Simulation summary

Q: What does DFT (r2SCAN) give for MgPd4As2 [P42/mnm]?
A: The volume per atom is 16.8 Å³ per atom.

Q: What does DFT (PBE) give for UB6 [Pm-3m]?
A: The volume per atom is 9.6 Å³ per atom.

Q: What does DFT (r2SCAN) give for Cs4VSiP4 [P42/m]?
A: The volume per atom is 34.9 Å³ per atom.

Q: What does DFT (r2SCAN) give for Li4RhH5 [I4/mmm]?
A: The volume per atom is 8.3 Å³ per atom.
In experiments on Li4RhH5 (Cmcm), the volume is 7.78 Å³/atom (diffraction).

Q: What does r²SCAN+U give for Na3AlCr2O6 [C2/m]?
A: The volume per atom is 9.9 Å³ per atom.

Q: What does r²SCAN+rVV10 give for K3P [P63/mmc]?
A: The volume per atom is 34.2 Å³ per atom.

Task: estimate the DFT (r2SCAN) result for TlSr2PoO6 [P21/c].
Answer: volume per atom 15.2 Å³ per atom

Task: estimate the r²SCAN+U result for La4Cr4O11 [Pm].
Answer: volume per atom 12.4 Å³ per atom

Q: What does r²SCAN+rVV10 give for CrOF [Pmn21]?
A: The volume per atom is 10.4 Å³ per atom.

Q: What does r²SCAN+U give for Cs3NiO2(CO3) [P-1]?
A: The volume per atom is 22.0 Å³ per atom.

Task: estimate the DFT (PBEsol) result for Hg2O [P21/c].
Answer: volume per atom 19.2 Å³ per atom

Q: What does hybrid DFT (HSE06) give for MnCuP [Pnma]?
A: The volume per atom is 14.2 Å³ per atom.